With LDA, we obtain for ordered HgBr0.5I0.5 [I4mm] ((110) biaxial strain, ε = +1%) a computed minimum direct band gap of 1.978 eV.
With HSE06@PBE, we obtain for ordered W0.5Mo0.5Se2 [P-6m2] ((0001) biaxial strain, ε = +1.5%) a computed minimum direct band gap of 1.802 eV. When unstrained W0.5Mo0.5Se2 (alloy, P63/mmc) is measured, the smallest direct gap is 1.56 eV (optical absorption at room temperature).